Simulation summary

Compound  Symmetry  experiment  Method  Result
rhombohedral BaSr(SeO4)2  R-3  -  r2SCAN  occupation n_5p per Ba atom 6.0; DOS-weighted average of E − E_VBM over occupied Ba 5p states -9.95 eV; occupation n_4p per Se atom 1.4; DOS-weighted average of E − E_VBM over occupied Se 4p states -4.84 eV; occupation n_2p per O atom 4.9; DOS-weighted average of E − E_VBM over occupied O 2p states -1.77 eV
orthorhombic Cu2BCl6  Ibam  -  r2SCAN+U+rVV10  unscreened plasma frequency 0.60 eV; root mean square (RMS) electron velocity on the Fermi surface 1.87 ×10⁵ m/s; ρλ 271 ×10⁻¹⁶ Ω m²; minimum unscreened plasma frequency 0.21 eV; maximum Drude plasma frequency 0.97 eV; resistivity × MFP along the best axis 109 ×10⁻¹⁶ Ω m²
monoclinic BaPd2Si2  C2/m  -  r2SCAN  formation enthalpy -0.7 eV/atom
Zn3(PO4)2  P21/c  -  r2SCAN  calculated electronic band gap 3.8 eV
LaPt2Au3  Imm2  -  r2SCAN  unscreened Drude plasma frequency ħω_p 2.43 eV; lowest bare plasma energy over all polarisations 2.24 eV; ħω of the lowest plasmon 23.76 eV; solar absorptance of an opaque sample 44 %; T_lum (film thickness 10 nm) 20 %; bandwidth of hyperbolic dispersion 0.00 eV
orthorhombic Rb2LiCrS4  Fddd  -  r2SCAN+rVV10  calculated full band gap of the gapped spin channel 2.03 eV
D024 HfPt3  P63/mmc  volume 15.83 Å³/atom (diffraction)  r2SCAN  cell volume per atom 16 Å3/atom
orthorhombic Ca2Ag4Ga5  Immm  -  r2SCAN  mean Bader effective charge Q_B of Ca 1.40 e; mean Bader effective charge Q_B of Ag -0.51 e; mean Bader effective charge Q_B of Ga -0.15 e
orthorhombic ScW5Mo6  Immm  -  r2SCAN  cell volume per atom 16 Å3/atom
triclinic C16H11Cl2NOS  P-1  -  r2SCAN+rVV10  density-of-states mass of conduction electrons 9.6 mₑ; N_c at 300 K 7.5e+20 cm⁻³; energy offset of the second conduction band from the first 0.00 eV; hole effective mass m_p* 49 mₑ; density-of-states mass m_d* for holes 12 mₑ; N_V (300 K) 1e+21 cm⁻³
orthorhombic MoFe6Al5  Cmmm  -  r2SCAN  unscreened plasma frequency 2.25 eV; root mean square (RMS) electron velocity on the Fermi surface 2.14 ×10⁵ m/s; ρλ 22.5 ×10⁻¹⁶ Ω m²; minimum unscreened plasma frequency 1.60 eV; maximum Drude plasma frequency 2.53 eV; resistivity × MFP along the best axis 17.8 ×10⁻¹⁶ Ω m²
SrCaMg2Ag4  R-3m  -  r2SCAN  unscreened plasma frequency 5.98 eV; root mean square (RMS) electron velocity on the Fermi surface 8.41 ×10⁵ m/s; ρλ 12.3 ×10⁻¹⁶ Ω m²; minimum unscreened plasma frequency 4.46 eV; maximum Drude plasma frequency 6.61 eV; resistivity × MFP along the best axis 10.2 ×10⁻¹⁶ Ω m²
cubic Fe3Co5  Im-3m  -  r2SCAN  principal EFG component V_zz at the Fe site 1.16 ×10²¹ V/m²; EFG asymmetry (Fe) 0.00
cubic Ag2Pt2O7  Fd-3m  -  r2SCAN  unscreened Drude plasma frequency ħω_p 1.55 eV; ħω of the lowest plasmon 7.88 eV; plasmonic figure of merit −ε′/ε″ at 633 nm 0.14; solar absorptance of an opaque sample 59 %; T_lum (film thickness 10 nm) 67 %; mean ε2 over 800–2500 nm (interband only, no Drude term) 22
ZnGa2Te3S  P1  -  r2SCAN+rVV10  mean Bader effective charge Q_B of Zn 0.67 e; mean Bader effective charge Q_B of Ga 0.84 e; mean Bader effective charge Q_B of Te -0.48 e; mean Bader effective charge Q_B of S -0.90 e
Ta4Pt5Sn5  I-4  -  r2SCAN  electron band mass 1.00 mₑ
Mn5Si  Cmmm  -  r2SCAN  C11 161 GPa; C12 65.4 GPa; C13 60.1 GPa; C22 119 GPa; C23 72.9 GPa; C33 153 GPa
C14 Laves phase ErOs2  -  -  r2SCAN  interband part of Im ε(ω) at a photon energy of 0.5 eV 82; interband part of Im ε(ω) at a photon energy of 0.75 eV 60; interband part of Im ε(ω) at a photon energy of 1 eV 46; interband part of Im ε(ω) at a photon energy of 1.25 eV 34; interband part of Im ε(ω) at a photon energy of 1.5 eV 36; interband part of Im ε(ω) at a photon energy of 2 eV 35
monoclinic La2IrAgIn  P21/m  -  r2SCAN  mean Bader effective charge Q_B of La 1.39 e; mean Bader effective charge Q_B of Ir -1.56 e; mean Bader effective charge Q_B of Ag -1.07 e; mean Bader effective charge Q_B of In -0.14 e
cubic Lu4PdGa12  Im-3m  -  r2SCAN  unscreened plasma frequency 3.46 eV; root mean square (RMS) electron velocity on the Fermi surface 6.63 ×10⁵ m/s; ρλ 29.8 ×10⁻¹⁶ Ω m²
tetragonal Ti4Co5Ni  P4/mmm  -  r2SCAN  saturation magnetisation μ_0M_s 0.31 T; spin polarization at E_F 8 %
orthorhombic NiPt6Al2  Fmmm  -  r2SCAN  unsigned quadrupole coupling constant (QCC) of Al 3.68 MHz; highest Al NQR frequency 1.07 MHz
hexagonal K6WP4  P63mc  -  HSE06  calculated E_g^dir 1.71 eV; bandgap calculated with spin–orbit coupling (SOC) 1.62 eV; calculated minimum vertical band gap in the presence of SOC 1.70 eV
TbZn3  Pnma  -  r2SCAN  reflection dip wavelength λ_dip 480 nm; R at the reflectance dip 52 %